First-principles data

r²SCAN predicts that orthorhombic CaVO3 in Pnma has a longest distance from Ca to its first shell of neighbours of 2.619 Å.
r2SCAN+D3(BJ) predicts that thiourea (CH4N2S) in Pnma (at 8 GPa) has a volume of 7.9 Å³ per atom. Measurements on CH4N2S (Pnma) at ambient pressure find a volume of 11.27 Å³/atom (diffraction).